At the SevenNet-l3i5 (machine-learned potential) level, Ca2RuN2 [I4/mmm] shows a formation enthalpy of -0.6 eV per atom.
At the OFR2 level, LaAu2ZnCd [F222] shows a density of states N(E) averaged over approximately EF ± 0.4 eV of 0.525 states/eV per atom.
At the PBEsol level, CaMgS2 [Cmcm] shows a relative energy E_rel (reference: R-3m structure) of 76.52 meV atom⁻¹.
At the r2SCAN level, Cd2Be3S2Te3 [R3m] shows a theoretical density of 4.873 g cm⁻³, an average nearest-neighbour interatomic distance of 2.447 Å, a lattice constant a of 4.034 Å, a lattice constant c of 50.68 Å and a ⟨dNN⟩ (Be site, 4-fold coordination) of 2.439 Å.
According to SevenNet-0 (machine-learned potential), CuInSiGeO6 [R3] has a G_Hill of 80.56 GPa, a VRH Young's modulus of 204.5 GPa, an elastic constant C11 of 309.0 GPa, an elastic constant C12 of 136.9 GPa, an elastic constant C13 of 70.82 GPa and an elastic constant C33 of 204.7 GPa.
At the PET-MAD-S 1.6 (machine-learned potential) level, CaScTaCu2 [I-4m2] (remark: doubtful: it relaxed to a cell whose proportions differ from the given one's by over 8%) shows a formation enthalpy of 0.2 eV per atom.
At the r2SCAN level, Sr2AsCl [R-3m] (biaxially strained by +2% in the (0001) plane) shows a mean atomic volume of 32 Å3/atom.
At the PBEsol level, RuCo2Ni2 [C2/m] shows a mean atomic volume of 11 Å3/atom.
At the PBEsol level, HgInAlTe4 [I-4] shows a mh* (harmonic average over directions) of 0.171 mₑ, a G_Hill of 14.69 GPa, a VRH Young's modulus of 37.42 GPa, an elastic constant C11 of 40.51 GPa and an elastic constant C12 of 16.78 GPa.
At the r2SCAN level, Ba2CaSi6 [R-3] shows a density of states N(E) averaged over approximately EF ± 0.4 eV of 0.201 states/eV per atom and an excess enthalpy over a mechanical mixture of P-3m1 BaSi2 and P-3m1 CaSi2 of 16.21 meV atom⁻¹.
At the r2SCAN level, LuSb2O4Cl [P4/mmm] shows a mean atomic volume of 15 Å3/atom.
According to r2SCAN+SOC, W2SiGe [P2/m] (on the lattice of Ti2SiGe) (remark: doubtful: a control may not isolate what it is meant to, or may not be quite as described) has a density of states N(E) averaged over approximately EF ± 0.2 eV of 0.787 states/eV per atom and a mean Fermi speed of 4.325 10⁵ m/s.
At the LDA level, Li3ErBi2 [P-3m1] shows a magnetic moment of 0.4 μB/atom.
According to HISS, NiAuBi3 [P21/m] has a density of states N(E) averaged over approximately EF ± 0.2 eV of 0.349 states/eV per atom.
According to MACE-MPA-0 (machine-learned potential), BaCu4As2 [Cmmm] has a mean atomic volume of 19 Å3/atom. When BaCu4As2 (R-3m) is measured, the volume is 18.09 Å³/atom (diffraction).
At the mTASK level, ZrSn2S5Se [P3m1] (in the TiSn2S5Se lattice) shows a calculated direct gap Eg,dir of 2.040 eV.
According to HSE06, K3Mg2F7 [I4/mmm] has a calculated band-gap energy of 9.0 eV.
According to LAK, ordered ZrSe0.25S0.75 [I4mm] has a density of states N(E) averaged over approximately EF ± 0.4 eV of 0.574 states/eV per atom.
At the Stillinger-Weber (force field) level, ordered HgS0.5Te0.5 [P3m1] (remark: without LO-TO splitting) shows a top zone-centre optical mode of 330 1/cm.
At the SevenNet-0 (machine-learned potential) level, ScSbS [P4/nmm] shows a bulk modulus B of 60 GPa.
According to r2SCAN+D4, BaAsO3 [R3m] has a formation enthalpy of -2.0 eV per atom.
According to LDA, InGa4AlAs6 [P3m1] has a mean atomic volume of 23 Å3/atom.
At the HSE06 level, PdAuAgIn [I-4m2] (biaxially strained by -1.2% in the (100) plane) shows a calculated band-gap energy of 0.0 eV.
At the MACE-MPA-0 (machine-learned potential) level, AgCuAl4 [P4/mmm] shows a bulk modulus B of 88 GPa.